{"compound": "LaLuAg2Cu2Zn6", "space_group": "Imm2, orthorhombic", "method": "SevenNet-l3i5 (machine-learned potential)", "remark": "without LO-TO splitting", "highest-frequency Γ mode without LO–TO splitting [1/cm]": 226}
{"compound": "antimonselite (antimony selenide)", "system": "-2% biaxial strain in the (010) plane", "method": "r²SCAN+D3(BJ)", "remark": "without LO-TO splitting", "highest-frequency Γ mode without LO–TO splitting [1/cm]": 229, "experiment": "unstrained Sb2Se3 (orthorhombic Pbnm, Pnma): highest zone-centre phonon 213.3 cm⁻¹ (single crystal, Raman spectroscopy)"}
{"compound": "BaAg2As2", "space_group": "I4/mmm, tetragonal", "method": "SevenNet-l3i5 (machine-learned potential)", "remark": "without LO-TO splitting", "highest-frequency Γ mode without LO–TO splitting [1/cm]": 165}
{"compound": "SrLaPt2Sb2", "space_group": "P-3m1, trigonal", "method": "HSE06", "remark": "without LO-TO splitting", "highest-frequency Γ mode without LO–TO splitting [1/cm]": 193}